Simulation summary

[DFT (r2SCAN)] EuZnAsF in P4/nmm, No. 129: formation energy = -2.06 eV per atom
[DFT (r2SCAN)] cubic yttrium oxide fluoride in F-43m, No. 216: formation energy = -4.16 eV per atom; vs measured: YOF (R-3m): formation enthalpy -1235 kJ/mol (powder, 298 K, oxide melt drop solution calorimetry)
[DFT (r2SCAN)] thulium nickel arsenide Tm2NiAs2 in P63/mmc, No. 194: formation energy = -1.40 eV per atom
[DFT (r2SCAN)] Ti3MoN4 in Pm-3m: formation energy = -1.50 eV per atom